Computed values

Crystal & Symmetry & System & lab value & Functional & Remark & Calculated band gap [eV] \\
\hline
CsHoZnTe3 & Cmcm & - & band gap = 2.12 eV (orthorhombic, approximate) & PBE0 & 4f levels left out & 2.80 \\
ZnB12O14(OH)10 & P21/c & on the r2SCAN+rVV10 structure & - & CAM-B3LYP & - & 11.05 \\
lillianite (Bi₂Pb₃S₆) & - & - & - & HSEsol & - & 1.04 \\
Cs₂Ba₃P₄O₁₄ & No. 19 & - & - & DFT-PBEsol & - & 4.91 \\
rock salt SmTe & - & 4f in valence & band gap = 0.63 eV & PBE0 & - & 1.06 \\
Y3Ga5O12 & Ia-3d & - & band gap = 6.6 eV (garnet, 298 K) & SCAN & - & 4.15 \\
ilmenite NiTiO3 & R-3 & - & - & rVV10 & - & 1.32 \\
orthorhombic CuGeO₃ & - & - & band gap = 3.5 eV (orthorhombic chain germanate, optical absorption) & B3LYP & - & 4.14 \\
CuLaOTe & No. 129 & - & band gap = 2.31 eV (293 K, optical absorption edge) & r2SCANh & - & 2.17 \\
AlN & - & structure from r2SCAN relaxation & band gap = 6.0 eV (hexagonal) & G0W0 from r2SCAN & - & 6.36 \\
ZnMn₂As₂ & No. 164 & structure from r2SCAN relaxation & - & G0W0 from HSE06 & - & 1.16 \\
ZrSeS & No. 156 & at the r2SCAN+rVV10 geometry & ZrSeS (P-3m1): band gap = 1.46 eV (single crystal, n-type, approximate) & r2SCANh & - & 1.42 \\
Cs4Ge(P2Se6)2 & Pca21 & on the r2SCAN+rVV10 structure & Cs4Ge(P2Se6)2 (orthorhombic): band gap = 2.0 eV & PBE0 & it relaxed far from the starting structure & 2.82 \\
calciotantite (Ta₄CaO₁₁) & - & structure from r2SCAN relaxation & band gap = 4.4 eV (powder) & CAM-B3LYP & - & 8.26 \\
Ba₃P₃O₁₀Cl & No. 29 & - & - & HSE06+D3 & - & 7.20 \\
K4Ge(P2S6)2 & C2/c & - & K4Ge(P2S6)2 (monoclinic): band gap = 3.0 eV (single crystal) & vdW-DF3-opt2 & - & 1.87 \\
K3B6O10Cl & R3m & on the r2SCAN structure & - & an optimally tuned hybrid & - & 9.50 \\
potassium red bronze (Mo₃KO₉) & - & structure from r2SCAN with a Hubbard U correction & - & B3LYP & - & 1.37 \\
hexagonal GaInO₃ & - & structure from r2SCAN relaxation & GaInO3 (β-Ga2O3 type, C2/m): band gap = 3.3 eV (approximate) & DD-r2SCANH with spin-orbit coupling & - & 4.34 \\
Cu₄KAsS₄ & No. 4 & structure from r2SCAN relaxation & - & DD-RSH-CAM with spin-orbit coupling & - & 2.78 \\
KSbSe₂ & No. 2 & - & - & hybrid DFT (HSE06) & - & 1.89 \\
K₂CeP₂O₈ & No. 141 & structure from r2SCAN relaxation & K2CeP2O8 (P21/c): band gap = 2.46 eV (optical absorption) & hybrid DFT (HSE06) & - & 3.10 \\
cubic perovskite SnBaO₃ & - & structure from r2SCAN relaxation & band gap = 3.15 eV (powder, diffuse reflectance) & LC-ωPBE & - & 8.02 \\
antifluorite Na2Se & Fm-3m & - & - & vdW-DF3-opt2 & - & 1.97 \\